| Formula | Symmetry | Case | lab value | Method | Result |
|---|---|---|---|---|---|
| Ca<sub>4</sub>MgTe<sub>5</sub> | R-3m, #166 | external pressure of 3 GPa | - | GGA-PBEsol | volume per atom 28 A^3/atom |
| rutile SnO<sub>2</sub> | - | under uniaxial strain of +0.8% in the [110] direction | unstrained SnO2 (P42/mnm): volume 11.91 Å³/atom (diffraction) | rVV10 | volume per atom 13 A^3/atom |
| LaLuAl<sub>2</sub>O<sub>6</sub> | P-3m1, #164 | - | - | DD-r2SCANH | calculated smallest direct gap 6.527 eV; median optical transition energy 12.87 eV |
| Ni<sub>3</sub>PtPd<sub>3</sub>Al | C2/c, #15 | - | - | GGA-PBEsol | electronic DOS in a window of about ±0.4 eV centered on the Fermi energy 1.141 states/eV per atom; spin polarisation of the electronic states near the Fermi level -29.85 %; largest local magnetic moment (spin contribution) 0.496 Bohr magnetons |